DFT results

[rSCAN] hexagonal tantalum molybdenum nitride (TaMo2N3) (P-6m2, no. 187): near-Fermi-level density of states (DOS, window half-width ≈ 0.2 eV) = 0.429 states/eV per atom
[PBEsol] cubic perovskite BaZrO3, uniaxial strain ∥ [111]: +2.4%: average volume per atom = 14.9 Å^3/atom [experimental value: unstrained BaZrO3 (Pm-3m): volume 14.73 Å³/atom (diffraction)]
[PBE] H2PbAlO2F3 (P-1), +2.4% biaxial strain in the (001) plane: average volume per atom = 11.9 Å^3/atom [experimental value: unstrained H2PbAlO2F3 (P-1): volume 11.03 Å³/atom (diffraction)]
[rSCAN] trigonal cesium tin fluoride (Cs2SnF6) (P-3m1, no. 164): average volume per atom = 19.0 Å^3/atom